Calculated properties

- LiLuC₂O₆ (R3̄, #148), +1.6% uniaxial strain parallel to [0001]: GGA-PBEsol (remark: without LO-TO splitting) highest zone-center phonon 1431 cm-1
- Cs₃RbSr₂Ca₂As₄ (Fmm2, #42): rev-vdW-DF2 volume 39.2 Å³/atom
- rock-salt cadmium monosulfide (Fm3̄m, #225), -0.5% uniaxial strain parallel to [111]: GGA-PBEsol volume 19.7 Å³/atom [experimental value: unstrained CdS (F-43m): volume 24.81 Å³/atom (diffraction)]
- Ba3Fe2PbO9 (P-3m1): GGA-PBEsol (remark: not the ground state) formation energy -1.91 eV/atom
- La₂Rh₃Ge (R3̄m, #166): LAK theoretical band gap 0.00 eV
- cubic trisodium antimonide, (001) plane strained biaxially by +2.25%: r²SCAN density 3.026 g/cm³, mean distance to the nearest neighbour 3.241 Å, shortest distance from Sb to its first shell of neighbours 3.241 Å, longest distance from Sb to its first shell of neighbours 3.241 Å, strain normal to the (001) plane -2.814 % [experimental value: unstrained Na3Sb (hexagonal, P63/mmc): density 2.67 g/cm³ (calculated from crystal structure)]
- hcp elemental ruthenium (P6₃/mmc, #194), -1.5% uniaxial strain parallel to [112̄0]: GGA-PBEsol density of states within about 0.2 eV of the Fermi level 0.778 states/eV per atom, mean Fermi velocity 6.707 10⁵ m/s, uniaxial stress, positive in tension -8.834 GPa
- NbGaCl₆ (R3̄, #148): GGA-PBEsol (remark: doubtful) hole mass (harmonic mean over directions) 0.989 m_e
- InAl3Ga3P4Sb3 (Cm): DSH theoretical band gap 0.97 eV
- W₄V₂CN₅ (P3m1, #156): PET-OMAD-S (machine-learned potential) lowest optical phonon at the zone centre (negative if imaginary) 67.56 cm⁻¹
- Ag₃NbS₂Te₂ (C2, #5): HSE theoretical band gap 0.98 eV
- Fe3PtPd2 (Cmmm): EAM (force field) bulk modulus 177 GPa
- Al₃N₂As (P3m1, #156): GGA-PBEsol (remark: without LO-TO splitting) highest zone-center phonon 719 cm-1
- bismuthinite (bismuth sulphide) (Pnma, #62), (100) plane strained biaxially by +0.75%: r2SCAN+D3(BJ) longest distance from S to its first shell of neighbours 3.011 Å, strain normal to the (100) plane -0.682 %
- KNi₂Se₂ (I4/mmm, #139), at p = 12 GPa: r²SCAN resistivity times mean free path, ρλ (along c) 25.52 10⁻¹⁶ Ω m²
- Ba₂CaO₃ (Immm, #71): r2SCAN+D4 volume 18.6 Å³/atom